First-principles data

HSEsol predicts that MgInPTe (Pmn2$_1$, #31) has a formation energy of -0.61 eV per atom.

r2SCAN+U predicts that K2VF4 (I4/mmm) has a formation energy of -3.04 eV per atom.

r2SCAN predicts that CuMo$_2$Cl$_7$ (P$\bar{1}$, #2) has a formation energy of -1.07 eV per atom.

r2SCAN gives Cu2MnFeS4 (I-42m) a formation energy of -0.60 eV per atom.

r2SCAN gives Ba$_8$PdP (P$\bar{6}$m2, #187) a formation energy of -0.41 eV per atom.

r2SCANh gives Ra$_2$AcSbO$_6$ (R3, #146) a formation energy of -2.63 eV per atom.

r2SCAN gives Na$_2$LiVO$_4$ (I$\bar{4}$2m, #121) a formation energy of -2.36 eV per atom.

PBE gives Sm2MgSi2 (P4/mbm) a formation energy of -0.70 eV per atom.

r2SCAN predicts that Ruddlesden-Popper Sr$_3$Fe$_2$O$_6$ has a formation energy of -2.52 eV per atom. Measurements on it find a formation enthalpy of -684.6 kcal/mol (298 K).

PBEsol predicts that Sc2Ti3Te4 (C2/m) has a formation energy of -0.85 eV per atom.

r2SCAN gives NaSr$_2$ReH$_6$ (Fm$\bar{3}$m, #225) a formation energy of -0.48 eV per atom.

HSE06 gives TiSiO4 (Imm2) a formation energy of -3.03 eV per atom.

r2SCAN gives Zr$_8$H$_9$ (R32, #155) a formation energy of -0.42 eV per atom.

r2SCAN predicts that beta-molybdic anhydride (P2$_1$/c, #14) has a formation energy of -2.07 eV per atom. When MoO3 (MoO3 type, Pnma) is measured, the formation enthalpy is -745.6 kJ/mol (298 K).

r2SCAN predicts that manganese indium osmium oxide (MnInOsO₆) (No. 113) has a formation energy of -1.55 eV per atom.

r2SCAN gives CuHgSi$_3$As$_5$ (P1, #1) a formation energy of -0.07 eV per atom.

r2SCAN predicts that NiBeSi (P4/nmm) has a formation energy of -0.19 eV per atom.

PBE gives CaNiGeH (P4/nmm, #129) a formation energy of -0.52 eV per atom.

r2SCAN predicts that YFe3CoB4 (P21/m) has a formation energy of -0.31 eV per atom.

r2SCAN predicts that TlCu2VS4 (P-42m) has a formation energy of -0.71 eV per atom.

r2SCAN predicts that BeCr2Se4 (Fd-3m) has a formation energy of -0.86 eV per atom.

HSEsol predicts that Tl2Cu2SnS4 (C222) has a formation energy of -0.38 eV per atom.

r2SCAN predicts that La5Ge3P (P63/mcm) has a formation energy of -1.07 eV per atom.

PBE predicts that ScPt (P6$_3$/mmc, #194) has a formation energy of -0.97 eV per atom. Experimentally, ScPt (Pm-3m) has a formation enthalpy of -209.6 kJ/mol.

r2SCAN+rVV10 gives CsPdF$_3$ (I4/mcm, #140) a formation energy of -2.12 eV per atom.

r2SCAN predicts that Mn2CrSbO6 (R3) has a formation energy of -1.97 eV per atom.

r2SCAN gives zinc orthosilicate (I$\bar{4}$2d, #122) a formation energy of -2.25 eV per atom. Experimentally, Zn2SiO4 (R-3) has a formation enthalpy of -1636.7 kJ/mol (298 K).

PBE gives LuNbNS (P6$_3$mc, #186) a formation energy of -1.33 eV per atom.

r2SCAN+rVV10 predicts that LiAg$_2$O$_4$ (P2/m, #10) has a formation energy of -0.38 eV per atom.

r2SCAN+rVV10 gives Ba$_3$Mn$_9$Sb$_2$As$_6$ (I$\bar{4}$m2, #119) a formation energy of -0.77 eV per atom.

r2SCAN+U predicts that Rb$_2$CoPdF$_6$ (Fm$\bar{3}$m, #225) has a formation energy of -2.41 eV per atom.

r2SCAN predicts that Ni$_3$PtO$_6$ (R3, #146) has a formation energy of -0.96 eV per atom.